Calculated properties

- monoclinic Ni₂Cl₅F₃ (Cm): r2SCAN (remark: not the ground state; doubtful) net magnetic moment 0.20 μB per atom
- orthorhombic Ba₃SrAsBiO (Imm2): SevenNet-l3i5 (machine-learned potential) transverse speed of sound in a polycrystal 1.404 km/s, elastic Debye temperature 142.6 K
- tetragonal LaPdZnSi₂ (I4̄m2): PBEsol bulk modulus 119 GPa
- Al3P2As (Imm2), at 2 GPa: PET-OMat-S (machine-learned potential) volume 21.2 Å³ per atom
- VPSe (Immm): PBEsol (remark: without LO-TO splitting) highest zone-center phonon frequency 451 cm⁻¹
- rhombohedral CsInI₂ (R3̄m): PBEsol volume 47.2 Å³ per atom
- tetragonal BaAgSb (I4₁md): r2SCAN lattice constant a 4.797 Å, lattice constant c 16.75 Å, density 6.323 g/cm³, mean distance to the nearest neighbour 3.072 Å, mean distance from Ag to its 3 nearest neighbours 2.781 Å
- tetragonal Pd₃Cu (P4/mmm): PBEsol volume 13.8 Å³ per atom
- tetragonal CsKOsO₄ (I4̄): MACE-MPA-0 (machine-learned potential) volume 26.8 Å³ per atom
- rhombohedral InGa₂BAs₄ (R3m): PBEsol density of states within about 0.2 eV of the Fermi level 0.038 states/eV per atom
- ScCo3B2 (P6/mmm): HSE06 (remark: doubtful: it relaxed to a cell whose proportions differ from the given one's by over 8%) volume 9.9 Å³ per atom [experiment: volume 10.23 Å³/atom (diffraction)]
- monoclinic AgZnSO₄F (C2/c): HSE06 computed band gap 4.53 eV